| formula | space group | case | method | remark | result | observed |
|---|---|---|---|---|---|---|
| BaPbHfSnO6 | #82 | - | GGA-PBE | doubtful: the cell and its end members may not have kept one structure | ΔE_mix vs. I-42m BaPbHf2O6 and I-42m BaPbSn2O6 -17.07 meV per atom | - |
| Ru2Al3 | - | (001)-oriented slab, thickness ≈ 7 Å | r²SCAN | doubtful | mean density of states in a window of roughly ±0.2 eV centred on EF 0.189 states/eV per atom | - |
| orthorhombic copper germanium selenide | - | (100)-oriented surface, 6.0-Å-thick slab | GGA-PBEsol | - | surface energy 0.39 J m⁻² | - |
| CdHg2Te3 | - | (010)-oriented slab, ≈14-Å-thick layer, film plane {110} in the underlying cubic frame | GGA-PBE | - | EA 4.17 eV | - |
| Ga3Al3AsSb5 | #8 | - | DFT-LDA | - | volume 27.1 Å^3/atom | - |
| scandium aluminate | #148 | - | SevenNet-l3i5 (machine-learned potential) | - | elastic constant C44 94.70 GPa; VRH Poisson's ratio 0.297; vL (polycrystal) 8.988 km/s; transverse wave speed cT in a polycrystalline solid 4.833 km/s; θD from elastic constants 738.5 K | ScAlO3 (perovskite, Pnma): longitudinal speed of sound 10.08 km/s (isotropic aggregate), transverse speed of sound 5.72 km/s (isotropic aggregate value) |
| δ-niobium nitride | - | - | r²SCAN | - | volume 10.7 Å^3/atom | volume 10.57 Å³/atom (diffraction) |
| Al3As2Sb | P3m1 | (11-20) surface, 4.1 Å film | vdW-DF2 | - | VBM depth below vacuum 5.48 eV | - |
| KRb3Ta4O12 | Cm | - | GGA-PBEsol | doubtful | electron band mass 2.75 m_0 | - |
| NbWSe4 | #187 | P_Se center (next to 3 W), sublattice concentration 1/16 | GFN1-xTB (tight binding) | - | mean density of states in a window of roughly ±0.4 eV centred on EF 0.744 states/eV per atom | - |
| SrPbCl4 | - | (11-20)-oriented slab, slab thickness ca. 8 Å, Miller indices {110} in the underlying cubic lattice, Ca substitution at the outermost Pb positions | GGA-PBE | - | VBM depth below vacuum 6.12 eV | - |
| MoSeTe | #160 | - | DFT-LDA | - | B0 55 GPa | - |
| C54-titanium disilicide | - | (001)-oriented surface, 6.4-Å-thick slab | DFT-LDA | doubtful: it includes the strain energy of another functional's geometry | surface energy 2.29 J m⁻² | - |
| MnP-type palladium monosilicide | #62 | (010)-oriented surface, 3.5-Å-thick slab | GGA-PBEsol | - | vacuum work function 4.67 eV | - |
| β-lutetium pyrosilicate | - | - | GGA-PBE | - | lattice constant a 6.764 Å; unit-cell parameter b 8.869 Å; length of lattice vector c 4.761 Å; mass density 6.166 g cm⁻³; average distance from each atom to its closest neighbor 1.744 Å; interaxial angle β in the conventional cell 102.3 degrees | a = 6.762, b = 8.835, c = 4.711 Å (293 K, X-ray diffraction, on the paper's own axes), density 6.23 g/cm³ (thortveitite type, monoclinic) |
| TiTaC2 | #166 | (11-20)-oriented surface, 6.2-Å-thick slab | GGA-PBE | - | surface energy 3.53 J m⁻² | - |
| YAl2N3 | #36 | (110)-oriented surface, 15.0-Å-thick slab | DFT-LDA | - | VBM depth below vacuum 4.05 eV | - |
| Pt3PdSi4 | Pmc21 | - | GGA-PBEsol | - | mean density of states in a window of roughly ±0.4 eV centred on EF 0.246 states/eV per atom | - |
| GaAlO3 | R-3 | neutral Al vacancy, 40-atom cell, from the pure elements | SevenNet-l3i5+D3(BJ) (machine-learned potential) | - | ΔEf 11.99 eV | - |
| ordered Hf0.5Zr0.5N | #187 | (11-20)-oriented surface, 4.8-Å-thick slab | GGA-PBE | - | mean density of states in a window of roughly ±0.2 eV centred on EF 0.663 states/eV per atom | - |
| galena (lead sulfide) | #225 | (110)-oriented surface, 4.2-Å-thick slab | GGA-PBEsol | - | VBM depth below vacuum 4.71 eV | PbS (Fm-3m): ionisation energy 5 eV (photoemission threshold) |
| HfOS | P213 | (001) surface, 5.6 Å film | GGA-PBEsol | - | EA 3.16 eV | - |
| WSeTe | P-6m2 | - | r2SCAN+rVV10 | - | computed largest energy gap near the Fermi level 0.664 eV; computed energy gap between occupied and unoccupied states 0.664 eV | - |
| SiC3 | #115 | - | PET-OMat-S (machine-learned potential) | - | B0 263 GPa | - |
| ZrNbN2 | #51 | - | GGA-PBE | doubtful: it includes the strain energy of another functional's geometry | ΔEf -1.38 eV/atom | - |
| In3GaPAs3 | R3m | neutral In-on-P antisite, 32-atom cell | GGA-PBE | doubtful: the moment doesn't fit the electron count, so bands are partly filled on this k-mesh | net spin magnetization integrated over the cell 1.56 μ_B; largest atomic spin magnetic moment 0.210 μ_B | - |
| ZnHfO3 | #12 | - | HSE06@PBE | - | computed VBM–CBM gap 5.17 eV | - |
| Ti2CrN3 | #164 | (10-10)-oriented surface, 10.3-Å-thick slab | GGA-PBEsol | - | magnetization M 0.24 μB per atom | - |
| MoTe2 | P21/m | - | PBE+D3(BJ) | - | volume 24.2 Å^3/atom | MoTe2 (P63/mmc): volume 24.96 Å³/atom (diffraction) |
| CSi5 | #119 | - | GFN1-xTB (tight binding) | - | volume 17.9 Å^3/atom | - |
| ilmenite-type sodium niobate | #148 | - | GGA-PBE | - | volume 13.3 Å^3/atom | volume 12.83 Å³/atom (diffraction) |
| IrCu | P-6m2 | - | GGA-PBEsol | - | elastic constant C13 157.4 GPa; elastic constant C33 397.4 GPa; elastic constant C44 62.17 GPa; VRH Poisson's ratio 0.340; vL (polycrystal) 4.919 km/s; transverse wave speed cT in a polycrystalline solid 2.425 km/s | - |